First-principles data

## Sn2CGe in P3m1
r²SCAN+D3(BJ) results
remark: doubtful
density of states within about 0.2 eV of the Fermi energy: 0.161 states/eV per atom
avg. Fermi velocity vF: 3.615 10⁵ m/s

## tetragonal Na2Ge2Cl3Br3 in P-4m2, no. 115
DFT (LDA) results
volume per atom: 28.1 Å^3/atom

## HfSnSe3Te in P3m1
r²SCAN+rVV10 results
calculated E_gap: 0.00 eV

## rhombohedral ScGaZnO4 in R3m, no. 160, -4.5% [11-20] uniaxial strain
DFT-PBE results
average electron effective mass: 0.33 m₀

## chalcopyrite AgAlSe2
DFT-r2SCAN results
calculated E_gap: 1.78 eV
experiment: band gap = 2.55 eV

## Co4HfAl3 in Im-3m
DFT-PBE results
volumetric mass density: 8.022 g cm⁻³
mean nearest-neighbour distance: 2.553 Å
unit-cell parameter a: 5.896 Å
⟨d⟩ from the Hf site to its 8 NNs: 2.553 Å

## tetragonal Sr2AlNbO6 in P4/mmm, no. 123
SevenNet-l3i5 (machine-learned potential) results
volume per atom: 12.5 Å^3/atom

## monoclinic ZrTaNbN3 in C2/m, no. 12
DFT (LDA) results
remark: doubtful: it includes the strain energy of another functional's geometry
configurational energy (Imm2 ordering taken as zero): -4.622 meV atom⁻¹

## HfZrO4 in P21, +1.6% biaxial strain in the (100) plane, other dimensions held
DFT-PBE results
average electron effective mass: 1.47 m₀

## BiSbTe3, two-dimensional crystal
DFT (LDA) results
CBM depth below vacuum: 4.63 eV

## rhombohedral RuCo2Ni2Si10 in R-3m, no. 166
GFN1-xTB (tight binding) results
volume per atom: 14.7 Å^3/atom

## cubic perovskite MgSnO3
DFT-PBE results
volumetric mass density: 4.869 g cm⁻³
mean nearest-neighbour distance: 2.179 Å
unit-cell parameter a: 4.024 Å
⟨d⟩ from the Mg site to its 12 NNs: 2.845 Å

## Al3As2Sb in P3m1, -3% biaxial strain in the (11-20) plane
PBE+D3 results
volume per atom: 24.2 Å^3/atom

## monoclinic Sn2Pt2S7Se in Cm, no. 8
HSE06@PBE results
calculated direct band gap: 1.822 eV

## tetragonal HfTaSi2 in P4/mmm, no. 123
PET-OMat-S (machine-learned potential) results
elastic constant C44: 18.06 GPa
Poisson's ratio (Voigt–Reuss–Hill average): 0.345
polycrystalline P-wave velocity: 4.561 km s⁻¹
vt (polycrystal): 2.218 km s⁻¹
Debye temperature (elastic): 283.0 K

## tetragonal W3MoO12 in I4mm, no. 107, under an applied pressure of 6 GPa
RPBE results
remark: doubtful: the gap is so narrow that the bands may be inverted
reciprocal of the direction-averaged inverse hole effective mass: 1.642 m₀